| crystal | symmetry | system | theory | remark | result | measured |
|---|---|---|---|---|---|---|
| ordered Sn$_{0.125}$Si$_{0.875}$ | R3 | 1.5 GPa | PBEsol | - | relative change in volume ΔV/V$_{0}$ -1.787 % | - |
| 2H-tin disulfide | - | strained +3.6% in shear between [1-100] and [0001] | vdW-DF-cx | - | E(ε) − E(0) 1.235 meV atom⁻¹; shearing stress 0.460 GPa | - |
| Cd$_{2}$MgSe$_{3}$ | Immm | - | PBEsol | - | theoretical energy gap 0.0 eV | - |
| Zr3VC4 | Pm-3m | on the lattice of Zr3TaC4 | LDA | - | net magnetic moment μ 0.0 μB per atom | - |
| Ge$_{4}$PbSn | P3m1 | - | r2SCAN | - | V/N 28 A^3/atom | - |
| Ag | Fm-3m | - | PBE | - | density of states within about 0.2 eV of the Fermi energy 0.270 states/eV per atom; mean magnitude of the group velocity on the Fermi surface 14.20 10⁵ m/s; shear modulus (VRH average) 26.45 GPa; Young's modulus E in the Hill approximation 72.21 GPa; second-order elastic constant C$_{11}$ 104.0 GPa; second-order elastic constant C$_{12}$ 81.80 GPa | shear modulus = 27 GPa (approximate), Young's modulus = 79 GPa (fcc), C11 = 122 GPa (cubic, single crystal, 298 K, adiabatic), C12 = 89.7 GPa (single crystal, 293 K, isothermal) |
| Li2Fe2B2O7 | P-31c | - | PBE+U | - | heat of formation -2.2 eV/atom | - |
| CaMg2 | P63/mmc | - | PBEsol | - | V/N 28 A^3/atom | volume = 28.74 Å³/atom (293 K, diffraction) |
| CsCl-type RuZr | - | - | PBEsol | - | bulk modulus K 200 GPa | - |
| PbZnSSe | R3m | - | MACE-MPA-0 (machine-learned potential) | doubtful: it relaxed to a cell whose proportions differ from the given one's by over 8% | V/N 26 A^3/atom | - |
| 2H-silicon carbide | P6$_{3}$mc | biaxial ε$_{∥}$ = +1.2%, (10-10) plane | AM05 | - | lowest zone-center optical phonon frequency (negative if imaginary) 252.9 cm-1 | - |
| EuNiAs | P63/mmc | - | PBE+U | - | net magnetic moment μ 2.3 μB per atom | - |
| Al$_{3}$Ir | C2/m | - | PBE | - | mean distance d$_{avg}$ of the 12 nearest atoms from the Ir site 2.746 Å | - |
| CoZnTe2 | P-3m1 | -1.5% uniaxial strain along [11-20] | RPBE | - | V/N 21 A^3/atom | - |
| MoSSe | P-6m2 | +1.5% biaxial strain in (0001), no Poisson relaxation | LDA | - | theoretical energy gap 0.4 eV | MoSSe (Janus 1H monolayer, P3m1): optical gap = 1.75 eV (monolayer, 77 K, photoluminescence) |
| AlCdInO$_{4}$ | R3m | 10 GPa | PBE | - | relative change in volume ΔV/V$_{0}$ -5.832 % | - |
| γ-P3N5 | Imm2 | -1.2% biaxial strain in the (001) plane | PBEsol+D3(BJ) | - | E(ε) − E(0) 4.719 meV atom⁻¹; average in-plane normal stress (+ tensile, − compressive) -7.115 GPa | - |
| C$_{2}$Ge$_{2}$Si$_{3}$Ta | P3m1 | - | PBEsol | without LO-TO splitting | ω$_{max}$(Γ) 761 cm-1 | - |
| HfO2 | P42/nmc | - | PBEsol | - | theoretical density 10.77 g/cm^3; avg. NN distance r$_{NN}$ 2.051 Å; a-axis lattice constant 3.552 Å; lattice constant c 5.147 Å; minimum distance from Hf to any other atom 2.051 Å | HfO2 (phase not stated): density = 10.108 g/cm³ (X-ray diffraction) |
| ordered Cd$_{0.75}$Zn$_{0.25}$Se | Pm | uniaxial [100] strain of +1.6% | PBEsol | - | V/N 27 A^3/atom | - |
| fluorite-type CoSi2 | Fm-3m | +1.2% biaxial strain in the (001) plane | CHGNet 0.3.0 (machine-learned potential) | without LO-TO splitting | ω$_{max}$(Γ) 262 cm-1 | - |
| C$_{2}$In$_{2}$Mn$_{3}$Re$_{3}$ | P-4m2 | - | PBE | not the ground state; doubtful: it includes the strain energy of another functional's geometry | heat of formation 0.2 eV/atom | - |
| Ba$_{2}$CdMnO$_{4}$ | P4/mmm | +2.4% biaxial strain in (001), no Poisson relaxation | MACE-MPA-0 (machine-learned potential) | - | E(ε) − E(0) 8.492 meV atom⁻¹; average in-plane normal stress (+ tensile, − compressive) 2.825 GPa | - |
| HfTi3Se5O3 | Pmm2 | on the lattice of HfTa3Se5O3 | PBEsol | - | density of states within about 0.4 eV of the Fermi energy 0.294 states/eV per atom | - |